compound  symmetry  system  functional  average volume per atom [Å³/atom]  measured
tetragonal Pt-Au-Ag compound PtAu<sub>4</sub>Ag<sub>4</sub>  I4/mmm  -  PET-MAD-S 1.6 (machine-learned potential)  17.3  -
full-Heusler PbPd<sub>2</sub>Sc  -  -  r2SCAN  18.4  -
monoclinic C<sub>10</sub>H<sub>6</sub>B<sub>2</sub>F<sub>4</sub>N<sub>4</sub>  C2/m  -  rVV10  10.3  volume 10.73 Å³/atom (150 K, diffraction)
rhombohedral Li<sub>4</sub>MgP<sub>2</sub> (lithium magnesium phosphide)  R-3m  -  r2SCAN  18.9  -
tetragonal YSc<sub>2</sub>ZnN (yttrium scandium zinc nitride)  P4/mmm  -  r2SCAN  18.5  -
monoclinic Cs<sub>2</sub>InSb (cesium indium antimonide)  P2<sub>1</sub>/m  uniaxially strained by +0.5% along [010]  PBEsol  47.2  -
cubic Mn<sub>4</sub>N (manganese nitride)  Pm-3m  -  SevenNet-l3i5 (machine-learned potential)  10.5  volume 11.57 Å³/atom (diffraction)
monoclinic PbHf<sub>2</sub>ZrO<sub>7</sub> (lead hafnium zirconium oxide)  P2<sub>1</sub>/m  -  MACE-MPA-0 (machine-learned potential)  15.1  -